First-principles data

1. ordered In₀.₅Ga₀.₅P (P3m1), ε_[11̄00] = -2%, uniaxial: PET-MAD-S 1.6 (machine-learned potential) mean atomic volume 22.7 Å3/atom
2. YZnGaO₄ (R3m), biaxially strained by +1.6% in the (101̄0) plane, cell otherwise fixed: BLYP electron effective mass 0.35 m_e
3. NbPt₃S₆Se₂ (P2/m), at p = 6 GPa: PBE computed bandgap energy 0.00 eV
4. ordered Ga₀.₇₅Al₀.₂₅As₀.₅P₀.₅ (Cm): PBE+D4 mean atomic volume 21.5 Å3/atom
5. CaMgSeTe (R3m): revPBE+D3(BJ) min. optical phonon freq. at Γ (imag. as negative) 106.0 cm^-1
6. Ta₂IrCo₅ (Amm2): LDA formation energy from the elements -0.38 eV/atom
7. Cd3S2Te (P3m1): PET-OMat-S (machine-learned potential) bulk modulus B 45 GPa
8. InNbO₄ (P4̄m2), at p = 2 GPa: MACE-MPA-0 (machine-learned potential) mean atomic volume 11.5 Å3/atom; vs lab value: InNbO4 (P2/c) at ambient pressure: volume = 11.96 Å³/atom (diffraction)